DFT results

BiGaIr₂Nb₂ (Fdd2) was studied in DFT-r2SCAN, where its theoretical max. energy gap near EF equals 0.679 eV and its theoretical HOMO-LUMO energy gap ΔEHL equals 0.679 eV. Within DFT-HSE06, As incorporated on the Mo sublattice in molybdite (molybdic oxide) (doped with 12.5% arsenic) is found to have a theoretical max. energy gap near EF of 2.542 eV, a theoretical HOMO-LUMO energy gap ΔEHL of 2.542 eV, a net magnetic moment of the simulation cell (spin only) of 1 μB and a maximum local spin moment of 0.736 μB. When undoped MoO3 (orthorhombic layered, Pnma) is measured, the band gap is 3.0 eV. Neutral I on the Br site in a sheet of Bi₂BrIO₂ (simulation box of 24 atoms) was studied in HSEsol, where its theoretical max. energy gap near EF equals 2.211 eV and its theoretical HOMO-LUMO energy gap ΔEHL equals 2.211 eV. Within DFT-HSE06, vanadium incorporated on the Al sublattice in rhombohedral perovskite AlBiO₃ (doped with 12.5% vanadium) (remark: doubtful) is found to have a theoretical max. energy gap near EF of 2.857 eV.